{"formula": "Ga₂SiO₅", "sg": "P2₁/m, no. 11", "xc": "DFT (r2SCAN)", "cell volume per atom [Å³/atom]": 12}
{"formula": "Cs₂Ge₂S₅", "sg": "C2/c, no. 15", "measured": "volume 31.46 Å³/atom (294 K, diffraction)", "xc": "r²SCAN+rVV10", "cell volume per atom [Å³/atom]": 31}
{"formula": "Ba2BiInO6", "sg": "Fm-3m", "xc": "DFT (r2SCAN)", "cell volume per atom [Å³/atom]": 15}
{"formula": "Zr5NiBi3", "sg": "P63/mcm", "xc": "DFT (r2SCAN)", "cell volume per atom [Å³/atom]": 22}
{"formula": "CsTa(PO₄)₂", "sg": "C2/m, no. 12", "xc": "DFT (r2SCAN)", "cell volume per atom [Å³/atom]": 17}
{"formula": "CaBeBr4", "sg": "Cmcm", "xc": "rev-vdW-DF2", "cell volume per atom [Å³/atom]": 29}
{"formula": "Ba2HoBiO6", "sg": "R-3", "xc": "DFT (r2SCAN)", "cell volume per atom [Å³/atom]": 16}
{"formula": "Rb₂ScInO₄", "sg": "P-3m1, no. 164", "xc": "DFT (r2SCAN)", "cell volume per atom [Å³/atom]": 15}
{"formula": "Sc₂SF₂", "sg": "P-3m1, no. 164", "xc": "DFT (PBEsol)", "cell volume per atom [Å³/atom]": 14}
{"formula": "Ac₂RuZn", "sg": "P4/mmm, no. 123", "xc": "DFT (r2SCAN)", "cell volume per atom [Å³/atom]": 28}
{"formula": "Li2InPb", "sg": "P4/mmm", "xc": "DFT (PBEsol)", "cell volume per atom [Å³/atom]": 20}
{"formula": "ZrZnIn₂", "sg": "P4/mmm, no. 123", "xc": "DFT (r2SCAN)", "cell volume per atom [Å³/atom]": 20}
{"formula": "Ra2YSbO6", "sg": "Fm-3m", "xc": "DFT (r2SCAN)", "cell volume per atom [Å³/atom]": 15}
{"formula": "SnICl", "sg": "Pmn2₁, no. 31", "xc": "rev-vdW-DF2", "cell volume per atom [Å³/atom]": 31}
{"formula": "BiCdO₂I", "sg": "Cmc2₁, no. 36", "xc": "vdW-DF3-opt2", "cell volume per atom [Å³/atom]": 23}
{"formula": "TiCuSb", "sg": "P6₃/mmc, no. 194", "xc": "DFT (r2SCAN)", "cell volume per atom [Å³/atom]": 17}
{"formula": "CsLi₂Sb", "sg": "Fm-3m, no. 225", "xc": "hybrid DFT (HSE06)", "cell volume per atom [Å³/atom]": 28}
{"formula": "Ta₂Te", "sg": "P4/mmm, no. 123", "xc": "r²SCAN+D4", "cell volume per atom [Å³/atom]": 22}
{"formula": "RbCuS", "sg": "Cmcm, no. 63", "xc": "hybrid DFT (HSE06)", "cell volume per atom [Å³/atom]": 35}
{"formula": "MgSeO₄ (magnesium selenate)", "sg": "Cmmm, no. 65", "xc": "DFT (r2SCAN)", "cell volume per atom [Å³/atom]": 10}
{"formula": "KBiTe₂", "sg": "I4₁/amd, no. 141", "xc": "rev-vdW-DF2", "cell volume per atom [Å³/atom]": 36}
{"formula": "KWB₃O₈", "sg": "P1, no. 1", "xc": "DFT (r2SCAN)", "cell volume per atom [Å³/atom]": 14}
{"formula": "Ti3Sn4Ge2F24", "sg": "P21/c", "xc": "rev-vdW-DF2", "cell volume per atom [Å³/atom]": 15}
{"formula": "Li₂PbF₄", "sg": "I-42m, no. 121", "xc": "DFT (r2SCAN)", "cell volume per atom [Å³/atom]": 14}